Simulation summary

F (fluorine) [R3̄m], at 1.5 GPa; RS-DDH; computed band gap: 9.60 eV
Mg₂SbN₃ [Cmc2₁], on the lattice of Mg2AsN3; DFT-HSE06; computed band gap: 3.18 eV
Zr₂Ga [I4/mmm]; N12; volume: 19.6 Å³ per atom [lab value: Zr2Ga (I4/mcm): volume = 20.39 Å³/atom (diffraction)]
MgZn2S3 [Cmc21]; DFT-PBEsol; computed smallest direct gap: 2.568 eV
HfPtPd₂ [I4/mmm]; DFT-PBEsol; lowest optical phonon at the zone centre (negative if imaginary): 118.6 cm⁻¹; resistivity from phonons at 300 K (in the basal plane): 14.36 μΩ cm; resistivity from phonons at 300 K (along c): 8.360 μΩ cm; electron-phonon coupling constant λ: 0.166; electrons' mean free path at 300 K: 16.00 nm
Sr₂ZrPdO₆ [Fm3̄m]; r2SCAN+D3(BJ); static dielectric constant: 27.6
HfV2PtS8 [C2/m], on the lattice of HfSn2PtS8; vdW-DF-cx; density of states within about 0.4 eV of the Fermi level: 0.575 states/eV per atom; spin polarisation near the Fermi level: 71.72 %; largest spin moment on one atom: 1.118 μB
BaLaO2Cl [P4mm]; HSE06+BSE (remark: doubtful); binding energy of the lowest direct exciton: 0.706 eV; refractive index at 589 nm with excitons: 1.962
NiAgSn [I4/mmm]; vdW-DF3-opt1; volume: 17.2 Å³ per atom
CuCd₂GaSe₄ [I4̄]; DFT-PBEsol; volume: 24.6 Å³ per atom
CaScTaAu2 [I-4m2]; WC; volume: 22.5 Å³ per atom
HfSn₃Zr₄C₂ [Fmmm]; DFT-r2SCAN (remark: without LO-TO splitting); highest zone-center phonon frequency: 590 cm⁻¹